DFT results

At the r2SCAN+rVV10 level, K2NaInP2 (Ibam) shows a modulus of the sodium nuclear quadrupole coupling e²Qq/h of 2.12 MHz, a highest ν_NQR(Na) of 1.07 MHz, a principal component of the electric field gradient at the indium site of 0.80 ×10²¹ V/m², a quadrupole asymmetry parameter for indium of 0.58, a modulus of the indium nuclear quadrupole coupling e²Qq/h of 14.8 MHz and a highest ν_NQR(In) of 2.41 MHz.

At the r²SCAN level, Ra₃Ir(CN)₃ (P6₃/m) shows a modulus of the nitrogen nuclear quadrupole coupling e²Qq/h of 1.63 MHz and a highest ν_NQR(N) of 1.59 MHz.

According to r2SCAN+rVV10, Ra₂IBrF₂ (P4mm) has a modulus of the bromine nuclear quadrupole coupling e²Qq/h of 10.3 MHz, a highest ν_NQR(Br) of 5.13 MHz, a principal component of the electric field gradient at the fluorine site of -0.67 ×10²¹ V/m² and a quadrupole asymmetry parameter for fluorine of 0.48.

According to r2SCAN+rVV10, the manganese chromium sulfide Mn₂CrS₆ (C2/m) has a modulus of the chromium nuclear quadrupole coupling e²Qq/h of 1.44 MHz and a highest ν_NQR(Cr) of 0.772 MHz.

According to r²SCAN, the sodium niobium oxide NaNbO₃ (Pna2₁) has a modulus of the niobium nuclear quadrupole coupling e²Qq/h of 20.0 MHz and a highest ν_NQR(Nb) of 3.24 MHz. Experiment gives NaNbO3 (Pmc21) a quadrupole coupling of 20.3 MHz (for Nb, for ⁹³Nb, by nuclear magnetic resonance).

According to r2SCAN+rVV10, Cs₅Sb₂Br₂ (Cmce) has a modulus of the bromine nuclear quadrupole coupling e²Qq/h of 3.78 MHz and a highest ν_NQR(Br) of 1.95 MHz.

At the r²SCAN level, CaZrZn2 (P4/mmm) shows a modulus of the zirconium nuclear quadrupole coupling e²Qq/h of 38.7 MHz, a highest ν_NQR(Zr) of 11.6 MHz, a principal component of the electric field gradient at the zinc site of 1.64 ×10²¹ V/m², a quadrupole asymmetry parameter for zinc of 0.00, a modulus of the zinc nuclear quadrupole coupling e²Qq/h of 4.84 MHz and a highest ν_NQR(Zn) of 1.45 MHz.

According to r²SCAN, Cs₂KGa₉ intermetallic (I4̄m2) has a modulus of the potassium nuclear quadrupole coupling e²Qq/h of 2.20 MHz and a highest ν_NQR(K) of 1.10 MHz.

At the r²SCAN level, La2ScCo9 (R-3m) shows a modulus of the scandium nuclear quadrupole coupling e²Qq/h of 20.6 MHz and a highest ν_NQR(Sc) of 4.42 MHz.

At the r2SCAN+U level, the magnesium manganese tungsten oxide MgMnWO₆ (P4₂nm) shows a modulus of the manganese nuclear quadrupole coupling e²Qq/h of 9.77 MHz, a highest ν_NQR(Mn) of 2.84 MHz, a principal component of the electric field gradient at the tungsten site of -5.00 ×10²¹ V/m² and a quadrupole asymmetry parameter for tungsten of 0.96.

At the r2SCAN+U level, the strontium hafnium vanadium oxide SrHfVO₅ (C2/c) shows a modulus of the hafnium nuclear quadrupole coupling e²Qq/h of 3006 MHz, a highest ν_NQR(Hf) of 644 MHz, a principal component of the electric field gradient at the vanadium site of -4.81 ×10²¹ V/m², a quadrupole asymmetry parameter for vanadium of 0.03, a modulus of the vanadium nuclear quadrupole coupling e²Qq/h of 6.04 MHz and a highest ν_NQR(V) of 1.29 MHz.

According to r²SCAN, Ba₂ZnAl₇ intermetallic (P4̄m2) has a modulus of the zinc nuclear quadrupole coupling e²Qq/h of 11.4 MHz and a highest ν_NQR(Zn) of 3.43 MHz.

At the r²SCAN level, the strontium gold germanide SrAu₃Ge (P4/nmm) shows a modulus of the germanium nuclear quadrupole coupling e²Qq/h of 16.0 MHz and a highest ν_NQR(Ge) of 2.66 MHz.

At the r²SCAN level, Ir₂CuZn intermetallic (C2/m) shows a modulus of the zinc nuclear quadrupole coupling e²Qq/h of 20.4 MHz and a highest ν_NQR(Zn) of 6.13 MHz.

According to r²SCAN, Mg4Rh7Sb6 (Im-3m) has a modulus of the antimony nuclear quadrupole coupling e²Qq/h of 27.6 MHz and a highest ν_NQR(Sb) of 8.27 MHz.

According to r²SCAN, KGd(SO₄)₂ (P1̄) has a modulus of the gadolinium nuclear quadrupole coupling e²Qq/h of 172 MHz and a highest ν_NQR(Gd) of 87.8 MHz.

At the r²SCAN level, the sodium chromium titanium sulfide Na₄CrTi₃S₈ (R3m) shows a modulus of the titanium nuclear quadrupole coupling e²Qq/h of 20.6 MHz and a highest ν_NQR(Ti) of 4.41 MHz.

At the r2SCAN+rVV10 level, the cesium palladium chloride Cs₂PdCl₄ (P4/mmm) shows a modulus of the chlorine nuclear quadrupole coupling e²Qq/h of 35.6 MHz and a highest ν_NQR(Cl) of 17.9 MHz.

At the r2SCAN+rVV10 level, C₃H₇NO₇Zn (P2₁2₁2₁) shows a modulus of the zinc nuclear quadrupole coupling e²Qq/h of 4.74 MHz and a highest ν_NQR(Zn) of 1.26 MHz.

According to r2SCAN+rVV10, the sodium silver titanium chloride NaAgTiCl₆ (P312) has a modulus of the chlorine nuclear quadrupole coupling e²Qq/h of 15.8 MHz and a highest ν_NQR(Cl) of 8.63 MHz.

At the r²SCAN level, Ca₅Pd₂Bi intermetallic (I4/mcm) shows a modulus of the bismuth nuclear quadrupole coupling e²Qq/h of 64.1 MHz and a highest ν_NQR(Bi) of 10.7 MHz.

According to r²SCAN, PdAsS (Pca21) has a modulus of the sulfur nuclear quadrupole coupling e²Qq/h of 12.4 MHz and a highest ν_NQR(S) of 6.24 MHz.

At the r²SCAN level, Sc₂MgTi intermetallic (P4/mmm) shows a modulus of the magnesium nuclear quadrupole coupling e²Qq/h of 2.04 MHz, a highest ν_NQR(Mg) of 0.613 MHz, a principal component of the electric field gradient at the titanium site of 1.41 ×10²¹ V/m², a quadrupole asymmetry parameter for titanium of 0.00, a modulus of the titanium nuclear quadrupole coupling e²Qq/h of 8.43 MHz and a highest ν_NQR(Ti) of 1.81 MHz.

According to r²SCAN, Fe₂HfIn intermetallic (Pmma) has a modulus of the indium nuclear quadrupole coupling e²Qq/h of 130 MHz and a highest ν_NQR(In) of 21.2 MHz.